HSE predicts that ordered Sr₀.₅Ca₁.₅SnO₄ in Pm has a lowest Γ-point phonon frequency excluding acoustic modes (imaginary reported as negative) of 103.3 cm^-1.
SCAN+rVV10 predicts that hexagonal lithium iodate (+0.8% biaxial strain in the (0001) plane) has a strain energy of 0.731 meV atom⁻¹ and an average in-plane stress (σxx + σyy)/2 (tensile > 0) of 0.966 GPa.
BEEF-vdW predicts that ZrNbAlC in P3̄m1 has a DOS within ~0.2 eV of EF of 0.347 states/eV per atom.
HISS gives V₆Mo₃Al₂Zn in Immm a DOS within ~0.4 eV of EF of 0.599 states/eV per atom and a maximum phonon frequency at Γ (simulation cell) of 387.7 cm^-1.
MACE-MPA-0 (machine-learned potential) predicts that Sc2InAlN4 in P4mm (remark: without LO-TO splitting) has a highest-frequency Γ mode without LO–TO splitting of 698 cm^-1.
LDA gives TiRu₅Al₄ in P4/mmm a DOS within ~0.2 eV of EF of 0.770 states/eV per atom.
PET-OMAD-S (machine-learned potential) gives ordered WSi₁.₇₅Ge₀.₂₅ in Imm2 a G_Hill of 165.1 GPa, an E_Hill of 392.9 GPa, a maximum phonon frequency at Γ (simulation cell) of 418.9 cm^-1, a mixing enthalpy with respect to I4/mmm WSi₂ and I4/mmm WGe₂ of 8.609 meV atom⁻¹, a Hill-averaged Poisson ratio of 0.190 and a polycrystalline longitudinal elastic wave velocity vl of 6.489 km/s.
PET-OMAD-S (machine-learned potential) predicts that Cr3Si-type Nb₃Os has a polycrystalline longitudinal elastic wave velocity vl of 5.342 km/s, a vt (polycrystal) of 2.814 km/s and an elastic-constant Debye temperature TD of 366.1 K.
HSE gives LaYBi2 in R-3m (-1% biaxial strain in the (10-10) plane) a DOS within ~0.2 eV of EF of 0.100 states/eV per atom, a strain energy of 2.087 meV atom⁻¹ and an average in-plane stress (σxx + σyy)/2 (tensile > 0) of -0.982 GPa.
r²SCAN predicts that TaTiRu₃ in Cmcm has a heat of formation of -0.44 eV/atom.
GGA-PBEsol predicts that BaSrPdGa in R3m (at 6 GPa) (remark: without LO-TO splitting) has a highest-frequency Γ mode without LO–TO splitting of 169 cm^-1.
PET-OMat-S (machine-learned potential) gives Al₃P₂N in I4̄m2 (remark: doubtful) a mean phonon thermal conductivity κph at a temperature of 300 K of 33.39 W/mK, a 300 K lattice thermal conductivity (LTC) transverse to the c axis of 37.48 W/mK and a mean κ_lat of the monoisotopic crystal at room temperature of 33.39 W/mK.
r2SCAN+D3(BJ) gives laitakarite (Bi₄Se₃) (+3% biaxial strain in the (0001) plane, other dimensions held) a strain energy of 17.48 meV atom⁻¹ and an average in-plane stress (σxx + σyy)/2 (tensile > 0) of 2.858 GPa.
rMGGAC gives ordered MgS₀.₂₅Se₀.₇₅ in Pm3̄m (at 12 GPa) a calculated min. direct gap of 3.289 eV.
r²SCAN predicts that ordered Mg₀.₄Cd₀.₄Zn₀.₂Se in Imm2 (remark: without LO-TO splitting) has a highest-frequency Γ mode without LO–TO splitting of 299 cm^-1.
M06-SX gives O1-nickel dioxide (+1.6% uniaxial strain along [1-100]) a calculated electronic band gap of 2.99 eV.
Stillinger-Weber (force field) gives Hg5SSe3Te in Imm2 a lowest Γ-point phonon frequency excluding acoustic modes (imaginary reported as negative) of 33.74 cm^-1.
LDA gives aluminum nitride in F4̄3m (-3% uniaxial strain along [110]) a volume of 10.1 Å3/atom. In the lab, unstrained AlN (P63mc) shows a volume of 10.43 Å³/atom (diffraction).
MACE-MPA-0 (machine-learned potential) predicts that MnPb₂ in I4/mcm (+3% shear strain between [110] and [001]) has a lowest Γ-point phonon frequency excluding acoustic modes (imaginary reported as negative) of 41.06 cm^-1.
r²SCAN predicts that VTa3CN3 in P3m1 has a basal-plane resistivity due to electron-phonon scattering at room temperature of 23.05 μΩ cm, a phonon resistivity ρph parallel to c at room temperature of 223.5 μΩ cm, an electron-phonon coupling strength λ of 0.321 and a mean free path of electrons at room temperature of 5.634 nm.
HSE predicts that MgYNO in Pmc2₁ has an average electron effective mass of 0.32 mₑ.
LDA predicts that La₂PtNiB₂N₂ in P4̄m2 has a DOS within ~0.2 eV of EF of 0.392 states/eV per atom.
HSE predicts that Hf₂Cr₃Mn in R3̄m (remark: without LO-TO splitting) has a highest-frequency Γ mode without LO–TO splitting of 352 cm^-1.
GGA-PBEsol predicts that TaCr2 in Fd-3m (-2% uniaxial strain along [111]) has a calculated electronic band gap of 0.00 eV.